First-principles data

When the interface between Fe(110) and Sr-terminated SrHfO$_3$(101) is calculated with r2SCAN+rVV10 (remark: this method failed a lab check: a work of adhesion's change between two substrates), the reversible work per unit area to separate the interface into two free surfaces is 1.54 J m-2, the work of adhesion W$_{ad}$ (at most 2γ_metal) is 1.54 J m-2 and the contact angle is 117 degrees.
We ran r2SCAN+rVV10 on tetragonal LaOCl(001)/cubic Mg$_3$NF$_3$(100) and found that its work per unit area to separate the interface into two free surfaces is 0.568 J m-2, its shortest interfacial contact distance is 2.54 angstrom and its interfacial dipole is -0.339 eV.
When cubic ScSe(100)/cubic Rb$_2$Te(110) is calculated with r2SCAN+rVV10, the shortest interfacial contact distance is 3.04 angstrom and the interfacial dipole is 0.997 eV.
We ran DFT (r2SCAN) on corundum-type In2O3 in R-3c and found that its mean atomic volume is 12.8 Å3/atom. Experimentally, it has a volume of 12.61 Å³/atom (diffraction).